First-principles data

At the PBE level, EuGa3Al (space group I4mm) ([001] axis strained uniaxially by +1.6%) shows a largest local magnetic moment (spin contribution) of 6.560 μ_B, a strain energy Es of 1.230 meV/atom and an axial stress under uniaxial loading (tensile positive) of 1.303 GPa.

At the rev-vdW-DF2 level, InGaSbCl (space group P3m1) (external pressure of 2 GPa) shows a DOS within ~0.2 eV of EF of 0.329 states/eV per atom.

According to MACE-MPA-0 (machine-learned potential), TiSbSe2Te2 (space group Pm) has an isotropic shear modulus μ (Hill approximation) of 7.47 GPa, a VRH Young's modulus of 18.98 GPa, a νH of 0.270, a polycrystalline P-wave velocity of 2.127 km s⁻¹, a S-wave velocity of the polycrystalline material of 1.194 km s⁻¹ and a ΘD (elastic) of 126.2 K.

At the PBE level, TiNbRu2 (space group P4/mmm) shows a formation energy of -0.48 eV/atom.

According to PBE, C15 CaPd2 (space group Fd-3m) (fixed EuPd2 cell) has a calculated electronic band gap of 0.00 eV.

At the MS2 level, cubic SrTiO3 (space group Pm-3m) (+1.6% biaxial strain in the (110) plane) shows a strain energy Es of 6.548 meV/atom and an avg. in-plane stress (+ = tension) of 5.767 GPa.

According to rigid-ion Morse (force field), SrSnO3 (space group Imma) has a V/N of 13.4 Å3/atom. When SrSnO3 (Pnma) is measured, the volume is 13.07 Å³/atom (diffraction).

At the PBE+D3(BJ) level, Hf2SnS6 (space group P-3m1) (on the lattice of Hf2SnSe6) shows a calculated smallest direct gap of 1.785 eV.

At the PBEsol level, KVO2 (space group P4/mmm) shows a V/N of 12.4 Å3/atom.

According to PET-OMAD-S (machine-learned potential), AgPd6AuSn4 (space group C2/m) has a V/N of 16.9 Å3/atom.

According to PBE, Hf2SnSiO8 (space group I-4m2) (-2% biaxial strain parallel to (100)) has a CBM effective mass of 0.56 mₑ.

At the PET-OMAD-S+D3(BJ) (machine-learned potential) level, 3R-WS2 (space group R3m) (-4.5% biaxial strain in the (0001) plane, other dimensions held) shows a strain energy Es of 78.51 meV/atom and an avg. in-plane stress (+ = tension) of -18.55 GPa.

At the PBEsol level, CoAg2Cu (space group Pmm2) (+1.5% biaxial strain parallel to (001)) shows a V/N of 14.1 Å3/atom.

At the PBEsol level, L12 TaCo3 (space group Pm-3m) (at 5 GPa) shows an average vF of 2.793 10⁵ m/s and an enthalpy with the R-3m phase taken as zero of 4.81 meV/atom.

According to PBEsol, Mg3PAs (space group Pmm2) (+1.5% biaxial strain in the (010) plane) has a strain energy Es of 3.243 meV/atom and an avg. in-plane stress (+ = tension) of 1.504 GPa.

According to HSE06@PBE, α-Si3N4 (space group P31c) ([1-100] axis strained uniaxially by -3%) has a calculated electronic band gap of 6.24 eV. Measurements on unstrained Si3N4 (P31c) find an optical gap of 5.6 eV (powder, diffuse reflectance edge).